Simulation summary

Compound	Space group	Case	Method	Result	experimental value
C30H12O4	P-1	under 8 GPa pressure	HSE06+D3	calculated lowest direct bandgap 1.740 eV; hole conductivity effective mass (directional harmonic mean) 0.906 m_0	C30H12O4 (P-1): optical gap 2.2 eV (film, UV-vis absorption onset)
chalcopyrite magnesium silicon nitride	I-42d	-2.4% isotropic strain within the (001) plane	HSE06@PBE	calculated lowest direct bandgap 5.097 eV	MgSiN2 (Pna21): smallest direct gap 6.35 eV (film, optical transmittance)